Simulation summary

We ran DFT (PBEsol) on La2SSeH2 (space group P-3m1) and found that its energy of formation is -1.6 eV per atom.
We ran MS2 on Y2AlSi3 (yttrium aluminum silicide) (space group Imm2) and found that its density of states within about 0.2 eV of the Fermi level is 0.371 states/eV per atom.
When Pb4MgS5 (lead magnesium sulfide) (space group R-3m) is calculated with DFT (PBEsol) (remark: without LO-TO splitting), the top optical phonon is 276 cm⁻¹.
We ran hybrid DFT (HSE06) on Ca4Ni intermetallic (space group Pm-3m) (remark: without LO-TO splitting) and found that its top optical phonon is 193 cm⁻¹.
When CdSnSe2 (cadmium tin selenide) (space group P4/mmm) is calculated with DFT (r2SCAN), the energy of formation is -0.5 eV per atom.
We ran WC on YAu2Cd intermetallic (space group Fm-3m) and found that its density of states within about 0.2 eV of the Fermi level is 0.515 states/eV per atom and its mean Fermi velocity is 7.443 10⁵ m/s.
When titanium difluoride (space group R3m) is calculated with HSE06+D3, the volume is 11 Å³ per atom. In experiments on TiF2 (Fm-3m), the volume is 11.42 Å³/atom (diffraction).
When Ir2CoNi (space group C2/m) (+1.5% uniaxial strain along [100], other dimensions held) is calculated with hybrid DFT (HSE06), the calculated band gap is 0.0 eV.